{"formula": "orthorhombic ordered Ga0.75Al0.25Sb0.75As0.25", "sg": "Amm2, #38", "case": "(001)-plane biaxial strain: -1.2%", "xc": "CHGNet 0.3.0 (machine-learned potential)", "volume [Å³ per atom]": 28}
{"formula": "body-centered tetragonal zinc(II) oxide", "case": "at 1.5 GPa", "xc": "SevenNet-l3i5 (machine-learned potential)", "volume [Å³ per atom]": 13, "measured": "ZnO (P63mc) at ambient pressure: volume 11.90 Å³/atom (293 K, diffraction)"}
{"formula": "Hf4S5Se3", "sg": "Cm", "xc": "DFT-PBE", "volume [Å³ per atom]": 24}
{"formula": "cubic TiVO3", "sg": "Pm-3m, #221", "case": "at 4 GPa", "xc": "DFT-PBEsol", "volume [Å³ per atom]": 11}
{"formula": "AgCu2Ge", "sg": "Pm", "xc": "DFT-PBE", "volume [Å³ per atom]": 15}
{"formula": "trigonal ordered Si0.5Ge0.5", "sg": "P3m1, #156", "case": "(0001)-plane biaxial strain: +3%", "xc": "DFT (LDA)", "volume [Å³ per atom]": 22}
{"formula": "quartz-type germanium oxide", "xc": "DFT-PBE", "volume [Å³ per atom]": 14, "measured": "volume 13.54 Å³/atom (298 K, diffraction)"}
{"formula": "hexagonal Co9Mg5P7", "sg": "P-6, #174", "case": "uniaxially strained by -2% along [0001]", "xc": "DFT-PBE", "remark": "doubtful: the cell isn't fully relaxed", "volume [Å³ per atom]": 13}
{"formula": "trigonal InGa2N2Bi", "sg": "P3m1, #156", "xc": "DFT-PBEsol", "volume [Å³ per atom]": 18}
{"formula": "zinc-blende boron phosphide", "case": "(001)-plane biaxial strain: +0.8%", "xc": "GFN1-xTB (tight binding)", "volume [Å³ per atom]": 12, "measured": "unstrained BP (F-43m): volume 11.77 Å³/atom (diffraction)"}
{"formula": "zinc-blende silver(I) bromide", "xc": "PBE+D3(BJ)", "volume [Å³ per atom]": 30, "measured": "AgBr (Fm-3m): volume 24.04 Å³/atom (diffraction)"}
{"formula": "rhombohedral PbSiAs2", "sg": "R3m, #160", "case": "at 6 GPa", "xc": "r²SCAN+D3(BJ)", "volume [Å³ per atom]": 22}
{"formula": "tetragonal ordered Si0.5Ge0.25Sn0.25", "sg": "P-4m2, #115", "case": "(110)-plane biaxial strain: -1%", "xc": "DFT (LDA)", "volume [Å³ per atom]": 23}
{"formula": "orthorhombic GaAgOS", "sg": "Pmm2, #25", "case": "(010)-plane biaxial strain: -1.2%", "xc": "DFT-PBEsol", "volume [Å³ per atom]": 17}
{"formula": "Ta3V", "sg": "P2/m", "case": "-0.8% biaxial strain in the (001) plane", "xc": "DFT-PBEsol", "volume [Å³ per atom]": 16}
{"formula": "cubic tetranickel nitride", "sg": "P-43m, #215", "xc": "MACE-MPA-0 (machine-learned potential)", "volume [Å³ per atom]": 10}
{"formula": "monoclinic NbLaBa2O6", "sg": "C2/m, #12", "case": "(010)-plane biaxial strain: -1.6%", "xc": "DFT-PBEsol", "volume [Å³ per atom]": 16, "measured": "unstrained NbLaBa2O6 (C2/m): volume 16.10 Å³/atom (diffraction)"}
{"formula": "orthorhombic ordered Cd0.25Zn0.75S0.5Se0.5", "sg": "Cmm2, #35", "case": "(100)-plane biaxial strain: +1.6%", "xc": "DFT-PBEsol", "volume [Å³ per atom]": 23}
{"formula": "wurtzite AlSb", "sg": "P63mc", "xc": "optB88-vdW", "volume [Å³ per atom]": 30, "measured": "AlSb (F-43m): volume 28.86 Å³/atom (diffraction)"}
{"formula": "cubic CuGa2", "sg": "Fm-3m, #225", "xc": "PET-OMat-S (machine-learned potential)", "volume [Å³ per atom]": 17, "measured": "CuGa2 (P4/mmm): volume 15.59 Å³/atom (diffraction)"}
{"formula": "Fe8Co7Ni", "sg": "P4/mmm", "xc": "MEAM (force field)", "volume [Å³ per atom]": 12}
{"formula": "Mg2Cd2SeTe3", "sg": "Pmmm", "xc": "PET-OMat-S (machine-learned potential)", "volume [Å³ per atom]": 27}
{"formula": "TaCoAl10", "sg": "R-3", "case": "-2.4% biaxial strain in the (0001) plane", "xc": "PET-MAD-S 1.6 (machine-learned potential)", "volume [Å³ per atom]": 14}
{"formula": "rhombohedral TiScC2", "sg": "R-3m, #166", "xc": "SevenNet-l3i5 (machine-learned potential)", "volume [Å³ per atom]": 11}
{"formula": "monoclinic ordered W0.5Mo0.5S0.75Se1.25", "sg": "Pm, #6", "xc": "PBE+D3(BJ)", "volume [Å³ per atom]": 19}
{"formula": "orthorhombic SnTiSrBaO6", "sg": "Pmmm, #47", "case": "(100)-plane biaxial strain: +1.2%", "xc": "rigid-ion Morse (force field)", "volume [Å³ per atom]": 13}
{"formula": "rhombohedral ordered Hf0.6Zr0.4O2", "sg": "R-3m, #166", "xc": "DFT-PBEsol", "volume [Å³ per atom]": 11}
{"formula": "PdAl", "sg": "Pnma", "xc": "AM05", "volume [Å³ per atom]": 14}
{"formula": "w-boron nitride", "xc": "PET-OMat-S (machine-learned potential)", "volume [Å³ per atom]": 6, "measured": "BN (F-43m): volume 5.91 Å³/atom (diffraction)"}
{"formula": "monoclinic AlCuCl2Br2", "sg": "Cm, #8", "case": "uniaxially strained by -2% along [010]", "xc": "PBE+D3(BJ)", "volume [Å³ per atom]": 23}
{"formula": "tetragonal CaTiO3", "sg": "I4/mcm", "xc": "DFT-PBE", "volume [Å³ per atom]": 11, "measured": "volume 11.76 Å³/atom (298 K, diffraction)"}
{"formula": "La2FeAlO6", "sg": "P4/mmm", "case": "at 5 GPa", "xc": "DFT-PBE", "volume [Å³ per atom]": 11}